First-principles data

* Ti4CrC4 in I4/m: DFT (r2SCAN) volume 11.0 Å3/atom
* Ba2 Hf1 O1 S3 in Immm, #71: MACE-MPA-0 (machine-learned potential) volume 24.4 Å3/atom
* Pt1 S4 Se4 Zr3 in P3m1, #156: r2SCAN+D3(BJ) volume 23.2 Å3/atom
* HP1-SiS2 in P21/c, +1.6% uniaxial strain along [010]: DFT (LDA) volume 21.6 Å3/atom [expt.: unstrained SiS2 (I-42d): volume 21.34 Å³/atom (diffraction)]
* O2 Zr1 in C2/m, #12: rigid-ion Morse (force field) volume 15.1 Å3/atom [expt.: O2 Zr1 (P21/c): volume 11.88 Å³/atom (diffraction)]
* As1 Mn2 in P4/nmm, #129, +3% [100] uniaxial strain: PET-OMat-S (machine-learned potential) volume 14.0 Å3/atom [expt.: unstrained As1 Mn2 (P4/nmm): volume 14.86 Å³/atom (diffraction)]
* Ir6 Ru1 V1 in P4/mmm, #123: MACE-MPA-0 (machine-learned potential) volume 14.2 Å3/atom
* Cd1 Sn1 Te2 in P3m1, #156, +3% (0001) biaxial strain: vdW-DF3-opt2 volume 37.6 Å3/atom
* Ti3NbNi2 in Fmm2: DFT (r2SCAN) volume 14.8 Å3/atom
* SiC in Imm2: vdW-DF-cx volume 11.5 Å3/atom [expt.: SiC (R3m): volume 10.36 Å³/atom (diffraction)]
* Cu1 Hf1 Pd2 in P4/mmm, #123: PET-OMAD-S (machine-learned potential) volume 15.1 Å3/atom
* Nb1 Ru1 Zn2 in P4/mmm, #123: SCAN volume 14.6 Å3/atom
* Hg4Se3Te in R3m, -2.4% biaxial strain in the (11-20) plane: PET-MAD-S 1.6 (machine-learned potential) volume 30.4 Å3/atom
* tetrataenite (NiFe), +1.5% (110) biaxial strain: SevenNet-l3i5 (machine-learned potential) volume 11.3 Å3/atom [expt.: unstrained NiFe (P4/mmm): volume 11.49 Å³/atom (diffraction)]
* Cd2 K1 Mg2 P3 in R-3m, #166: PBEsol+D3(BJ) volume 22.1 Å3/atom
* Cs1 F6 Ge1 Li1 in P312, #149, -3% (0001) biaxial strain: SevenNet-l3i5 (machine-learned potential) volume 16.8 Å3/atom